DFT results

r²SCAN predicts that the strontium cobalt rhodium oxide SrCoRhO4 (space group Pnma) has a ΔHf of -1.68 eV per atom. r²SCAN predicts that the (081) surface plane of tantalum tungsten boride Ta3W4B2 (space group Cmmm) has a surface energy γ of 3.47 J/m2. r²SCAN gives intermetallic Ca3LaIr (space group Cmcm) a net magnetization of 0.00 μB per atom. phonons alone in PBEsol, at 300 K predicts that intermetallic SrCo2Al9 (space group P6/mmm) has an electron mean free path λ (300 K) of 25.7 nm. r²SCAN gives Ti3BeB4C (space group P-6m2) a phonon-limited resistivity at 300 K along the most conductive direction (r2SCAN) of 9.58 μΩ cm, a r2SCAN electrical resistivity anisotropy ratio (max/min) of 1.30, an electron-phonon resistivity at 77 K in the Ziman approximation of 0.31 μΩ cm, a temperature coefficient of resistivity (TCR) due to electron-phonon scattering at 300 K, calculated with r2SCAN of 0.531 % per K, an electron transport lifetime τtr at 300 K (Drude model, r2SCAN) of 47.7 fs and a r2SCAN plasma frequency of 3.14 eV. r²SCAN predicts that Bi4GeTe7 (space group P-3m1) has a K0 of 22 GPa. HSE06 gives Ga4GeSb2Se (space group I-42m) a theoretical direct gap Eg^dir of 0.71 eV. r²SCAN gives CsAuSiP2 (space group Cmme) an atomic volume of 27.2 Å3/atom. r²SCAN gives Pt6Si5 (space group P21/m) a net magnetization of 0.00 μB per atom. Boltzmann equation in PET-MAD, on a structure that the potential relaxed and DFT didn't predicts that the indium arsenide InAs (space group Pbca) (temperature: 300, grain: 50) has an average lattice thermal conductivity at 300 K for a grain size of 50 nm (BTE, machine-learning potential) of 2.73 W/mK. r²SCAN predicts that the (110) surface plane of orthorhombic MgGeN2 (remark: may be polar) has a surface energy γ of 2.10 J/m2. DD-r2SCANH gives alpha-V2O5 a theoretical energy band gap of 3.73 eV. In the lab, it shows an optical gap of 2.08 eV (orthorhombic Pmmn, powder, 300 K, UV-vis diffuse reflectance).